{"compound": "cubic H2La", "method": "WC", "volume [Å³/atom]": 14.6, "measured": "volume 15.09 Å³/atom (diffraction)"}
{"compound": "LiYS2 (lithium yttrium sulfide)", "space_group": "R-3m, No. 166", "method": "GGA-PBEsol", "volume [Å³/atom]": 19.6}
{"compound": "ZnO", "space_group": "F-43m", "system": "+1% biaxial strain in the (111) plane", "method": "PET-OMat-S (machine-learned potential)", "volume [Å³/atom]": 12.5, "measured": "unstrained ZnO (P63mc): volume 11.90 Å³/atom (293 K, diffraction)"}
{"compound": "Al2BSb3", "space_group": "P3m1, No. 156", "method": "PET-OMAD-S (machine-learned potential)", "volume [Å³/atom]": 25.2}
{"compound": "ordered Ga0.5In0.5Sb", "space_group": "C222, No. 21", "method": "PBE+rVV10L", "volume [Å³/atom]": 25.8}
{"compound": "LiHgP (lithium mercury phosphide)", "space_group": "F-43m, No. 216", "method": "GGA-PBEsol", "volume [Å³/atom]": 18.6}
{"compound": "AlSb (aluminum antimonide)", "space_group": "F-43m, No. 216", "system": "uniaxial [110] strain of +1.5%", "method": "SevenNet-0 (machine-learned potential)", "volume [Å³/atom]": 30.4, "measured": "unstrained AlSb (F-43m): volume 28.86 Å³/atom (diffraction)"}
{"compound": "rock-salt YS", "space_group": "Fm-3m", "system": "-1% uniaxial strain along [110]", "method": "PET-OMat-S (machine-learned potential)", "volume [Å³/atom]": 21.1, "measured": "unstrained YS (Fm-3m): volume 20.65 Å³/atom (diffraction)"}
{"compound": "c-AsB", "method": "GGA-PBEsol", "volume [Å³/atom]": 13.6, "measured": "volume 13.63 Å³/atom (diffraction)"}
{"compound": "tetragonal H2Ti", "system": "at a pressure of 3 GPa", "method": "GGA-PBEsol", "volume [Å³/atom]": 6.8, "measured": "H2Ti (I4/mmm) at ambient pressure: volume 7.25 Å³/atom (diffraction)"}
{"compound": "Na2O (sodium oxide)", "space_group": "Fm-3m, No. 225", "method": "PET-OMAD-S (machine-learned potential)", "volume [Å³/atom]": 14.2, "measured": "volume 14.25 Å³/atom (diffraction)"}
{"compound": "LaScO3 (lanthanum scandium oxide)", "space_group": "P-6m2, No. 187", "method": "PET-OMAD-S (machine-learned potential)", "volume [Å³/atom]": 18.6, "measured": "LaScO3 (Pnma): volume 13.31 Å³/atom (diffraction)"}
{"compound": "AlB2-type YB2", "space_group": "P6/mmm", "system": "-2.4% biaxial strain in the (0001) plane", "method": "WC", "volume [Å³/atom]": 11.5, "measured": "unstrained YB2 (P6/mmm): volume 11.98 Å³/atom (diffraction)"}
{"compound": "LiI", "space_group": "Fm-3m", "method": "PBE+SOC", "volume [Å³/atom]": 27.4, "measured": "volume 27.00 Å³/atom (diffraction)"}
{"compound": "AlB2-type B2Mg", "system": "uniaxial [11-20] strain of -1%", "method": "r²SCAN", "volume [Å³/atom]": 9.5, "measured": "unstrained B2Mg (P6/mmm): volume 9.68 Å³/atom (diffraction)"}
{"compound": "B2 CuPd", "method": "EAM (force field)", "volume [Å³/atom]": 13.7, "measured": "volume 13.34 Å³/atom (diffraction)"}
{"compound": "2H-AlN", "system": "under biaxial strain of -0.5% in the (10-10) plane", "method": "PBE+D4", "volume [Å³/atom]": 10.3, "measured": "unstrained AlN (P63mc): volume 10.43 Å³/atom (diffraction)"}
{"compound": "ordered Ge0.25Si0.75", "space_group": "P3m1, No. 156", "system": "uniaxial [0001] strain of -0.5%", "method": "SCAN", "volume [Å³/atom]": 20.6}
{"compound": "ordered Mo0.75W0.25", "space_group": "Fm-3m, No. 225", "method": "PET-OMAD-S (machine-learned potential)", "volume [Å³/atom]": 15.4}
{"compound": "AlBN2", "space_group": "R-3m, No. 166", "method": "LDA", "volume [Å³/atom]": 6.6}
{"compound": "RuB2", "space_group": "Pmmn", "method": "GGA-PBE", "volume [Å³/atom]": 9.0, "measured": "volume 8.97 Å³/atom (diffraction)"}
{"compound": "WNbC2 (tungsten niobium carbide)", "space_group": "P-6m2, No. 187", "method": "r²SCAN", "volume [Å³/atom]": 11.0}
{"compound": "α-Zr", "space_group": "P63/mmc", "system": "at 6 GPa", "method": "GGA-PBEsol", "volume [Å³/atom]": 21.2, "measured": "Zr (P63/mmc) at ambient pressure: volume 23.28 Å³/atom (diffraction)"}
{"compound": "Li4HCl3", "space_group": "Pm-3m", "method": "GGA-PBEsol", "volume [Å³/atom]": 14.9}